Simulation summary

| Crystal | Space group | Case | Functional | Remark | Result | experimental value |
|---|---|---|---|---|---|---|
| Mo2SSe3 | Pmc21 | sheet, 1 layer | r2SCAN+D3(BJ) | doubtful | ionization energy 5.85 eV | - |
| rock-salt uranium nitride | - | - | GGA-PBEsol | - | C$_{44}$ 39.09 GPa; highest spin moment of any atom 0.880 Bohr magnetons; Poisson's ratio (Voigt–Reuss–Hill average) 0.366; longitudinal sound velocity v$_{l}$ (polycrystalline) 4.697 km/s; shear sound speed (polycrystalline) 2.160 km/s; θ$_{D}$ from the mean sound velocity 301.2 K | ordered moment = 0.75 μB (NaCl type, for U, extrapolated to 0 K, neutron diffraction), Poisson's ratio = 0.26, longitudinal speed of sound = 4.802 km/s (polycrystal, ultrasonic pulse-echo), transverse speed of sound = 2.75 km/s (polycrystal, ultrasonic pulse-echo), Debye temperature = 232 K |